1. rhombohedral MoSeTe (R3m): LDA directional harmonic mean hole mass ⟨1/mh*⟩⁻¹ 1.168 m0
2. Zn4Hf4Bi3Sb (I4mm): PBEsol heat of formation -0.24 eV/atom
3. monoclinic CrW2 (C2/m): HSE06 lowest zone-center optical phonon frequency (negative if imaginary) 130.0 cm-1
4. monoclinic CuCdAlS3 (Cm), biaxially strained by +1% in the (001) plane: PBEsol average volume per atom 20.2 Å³/atom
5. Al4P3As (P-4m2), +1.6% uniaxial strain along [100]: PET-OMat-S (machine-learned potential) average volume per atom 21.7 Å³/atom
6. CdZn4Se2Te3 (R3m): PBEsol+U electron band mass 0.09 m0
7. tetragonal SrCuSeF (P4/nmm): r2SCAN (remark: without LO-TO splitting) maximum zone-center phonon frequency (no LO-TO splitting) 305 cm-1
8. CrVO4-type AlPO4: r2SCAN bulk elastic modulus 138 GPa; vs observed: bulk modulus = 118 GPa
9. cubic Co3Ni (Pm-3m), under an applied pressure of 4.5 GPa: MEAM (force field) (remark: without LO-TO splitting) maximum zone-center phonon frequency (no LO-TO splitting) 293 cm-1
10. Ba2OsBiO6 (R-3), +1.5% uniaxial strain along [1-100], other dimensions held: HSE06 (remark: not the ground state) net magnetization 0.30 μ_B/atom
11. AlB2-type TaB2 (P6/mmm): r2SCAN average volume per atom 9.1 Å³/atom; vs observed: volume = 8.90 Å³/atom (diffraction)
12. monoclinic KSeO2H (P2_1/m): PBEsol (remark: without LO-TO splitting) maximum zone-center phonon frequency (no LO-TO splitting) 1802 cm-1
13. In4AlGaN6 (Pm), +1% uniaxial strain along [100]: GFN1-xTB (tight binding) average volume per atom 15.6 Å³/atom
14. Pb2SnZnS4 (Pm): MACE-MPA-0 (machine-learned potential) (remark: doubtful: it relaxed to a cell whose proportions differ from the given one's by over 8%; without LO-TO splitting) maximum zone-center phonon frequency (no LO-TO splitting) 277 cm-1
15. orthorhombic SbAlNP (P222_1): r2SCAN calculated band-gap energy 0.00 eV
16. cubic HfPdAuGa (F-43m): vdW-DF2 lowest zone-center optical phonon frequency (negative if imaginary) 76.57 cm-1
17. ZrNi4Ag (F-43m): r2SCAN λe-ph 0.140, electron mean free path (EMFP) at 300 K 10.32 nm
18. Al2AsSb (I-42d), -1.2% biaxial strain in the (001) plane: DD-r2SCANH calculated minimum direct band gap 2.032 eV
19. orthorhombic Y2ZrScP2 (Immm): PBEsol calculated band-gap energy 0.00 eV
20. V2CuCS2 (P3m1): HSE06 N(E) within ~0.2 eV of EF 0.275 states/eV per atom
21. orthorhombic LaAgOS (Cmme): PBEsol (remark: without LO-TO splitting) maximum zone-center phonon frequency (no LO-TO splitting) 460 cm-1
22. trigonal FeGa2O4 (P-3m1): vdW-DF2 N(E) within ~0.2 eV of EF 0.342 states/eV per atom, spin polarization near EF -86.58 %, largest local spin magnetic moment μ_spin 3.722 μB
23. rhombohedral CaNi2Cd (R-3m): HSE06 N(E) within ~0.2 eV of EF 0.330 states/eV per atom, avg. Fermi velocity vF 7.248 10⁵ m/s
24. RbSc2Cl7 (Cmmm): r2SCAN a 8.074 Å, b 13.12 Å, c-axis lattice parameter 4.990 Å, mass density 2.660 g/cm^3, mean nearest-neighbour distance 2.647 Å, min. Rb–1NN distance 3.466 Å